## GeP4Zr in I4/mcm
r2SCAN+rVV10 results
volume: 19.0 Å³/atom

## copper(I) selenocyanate in P6_3mc
r2SCAN meta-GGA results
electronic part of the relative permittivity (εel): 4.62

## BLa3MoO9 in P6_3
r2SCAN+rVV10 results
density: 6.09 g/cc
formation energy ΔEcp relative to the most competing phases: -16 meV atom⁻¹
cohesive energy of the solid: 6.91 eV atom⁻¹

## orthorhombic barium orthosilicate
r2SCAN meta-GGA results
remark: without LO-TO splitting
highest-frequency Γ mode without LO–TO splitting: 933 cm⁻¹
measured: highest zone-centre phonon 910 cm⁻¹ (powder, Raman)

## beryllium imide in P4/nmm, temperature: 300, carriers: electrons, doping: 19
r2SCAN meta-GGA results
intrinsic electron–polar-phonon scattering rate at 300 K: 2.6 per ps
high-frequency dielectric constant used as input to AMSET: 3.2

## BaHK2Sb in P4/mmm
HSE06 hybrid DFT results
magnetic moment per atom: 0.00 μB per atom

## lithium tantalum molybdenum oxide (LiTaMoO6) in Pbcn
G0W0 from r2SCAN results
theoretical G0W0 band gap used for the scissor correction of the spectrum: 4.11 eV
quasi-particle gap from single-shot GW: 4.11 eV

## Sc3Hf2Se6 in C2/m
r2SCAN+rVV10 results
density: 6.85 g/cc
formation energy ΔEcp relative to the most competing phases: 94 meV atom⁻¹
cohesive energy of the solid: 5.50 eV atom⁻¹
density of states at the Fermi level: 0.37 per eV per atom